DFT results

compound & space group & system & theory & remark & result & measured \\
\hline
YLaO$_{3}$ & P3m1, #156 & -1.2% equibiaxial strain in (0001) & PBEsol & doubtful & shortest bond length from Y to its first coordination sphere 2.204 Å; maximum distance from Y to its first-shell neighbors 2.215 Å & - \\
ZrHfO$_{4}$ & R$\bar{3}$m, #166 & - & LDA+U & - & electron band mass 0.83 m₀ & - \\
h-BN & - & -1.6% uniaxial strain parallel to [1$\bar{1}$00] & rev-vdW-DF2 & - & strain energy E$_{s}$ 6.232 meV atom⁻¹; uniaxial tensile stress (negative in compression) -13.77 GPa & - \\
CaF2 & Fm-3m & +0.75% uniaxial strain along [110] & r²SCAN & without LO-TO splitting & highest optical phonon frequency at Γ 328 cm⁻¹ & unstrained CaF2 (fluorite, Fm-3m): highest zone-centre phonon = 323 cm⁻¹ (single crystal, 300 K, Raman spectroscopy) \\
Li$_{5}$SbO$_{5}$ & C2/m, #12 & -3% uniaxial strain parallel to [001] & HSE06@PBE & - & computed smallest direct gap 5.189 eV & - \\
MgCdSe2 & R3m & - & LDA & - & volume 26.3 Å^3/atom & - \\
VNa$_{3}$O$_{4}$ & I$\bar{4}$2m, #121 & +2.4% equibiaxial strain in (001) & r²SCAN & - & volume 14.9 Å^3/atom & - \\
NbInO$_{4}$ & Cmmm, #65 & - & r²SCAN & - & directional harmonic mean hole mass ⟨1/m$_{h}$*⟩⁻¹ 1.942 m₀ & - \\
Ta3Nb2N5 & Amm2 & +1% biaxial strain in the (001) plane & PBEsol & - & volume 10.8 Å^3/atom & - \\
CuNa$_{2}$O$_{2}$ & Immm, #71 & - & PBE & - & mass density 3.467 g/cm3; mean nearest-neighbour distance 2.134 Å; a 3.008 Å; b lattice parameter 4.544 Å; c lattice constant 9.921 Å; mean distance between the copper site and the 4 closest atoms 2.000 Å & - \\
CuCo$_{3}$ & Pmmm, #47 & - & MACE-MPA-0 (machine-learned potential) & - & lowest optical phonon frequency at Γ (imaginary shown as negative) 130.7 cm⁻¹ & - \\
Cs$_{3}$As & Fm$\bar{3}$m, #225 & P = 2 GPa & GW (G0W0@LDA) & - & computed VBM–CBM gap 1.24 eV & - \\